How well do first-principles methods describe CaAl2Ge2 (P-3m1)?

Lattice constant c. Experiment gives 7.177 Å (293 K, diffraction) and 7.173 Å (powder, X-ray diffraction). Calculations give 7.16 Å with GGA-PBE, 7.042 Å with GGA-PBEsol and 7.148 Å with r²SCAN.

Volume. Measurements give 21.68 Å³/atom (293 K, diffraction). Calculations give 21.51 Å³/atom with r2SCANh, 21.92 Å³/atom with GGA-PBE, 22.02 Å³/atom with rev-vdW-DF2, 22.02 Å³/atom with SevenNet-0 (machine-learned potential), 21.53 Å³/atom with r²SCAN, 21.25 Å³/atom with vdW-DF-cx, 21.14 Å³/atom with GGA-PBEsol, 21.15 Å³/atom with PET-OMAD-S (machine-learned potential), 21.57 Å³/atom with PET-MAD-S 1.6 (machine-learned potential), 21.68 Å³/atom with optB88-vdW, 20.49 Å³/atom with LDA, 21.04 Å³/atom with PBE+D3(BJ), 21.67 Å³/atom with HSE and 22.02 Å³/atom with LAK.

Lattice constant a. Experiment gives 4.175 Å (powder, X-ray diffraction) and 4.176 Å (293 K, diffraction). Calculations give 4.164 Å with GGA-PBEsol, 4.207 Å with GGA-PBE and 4.17 Å with r²SCAN.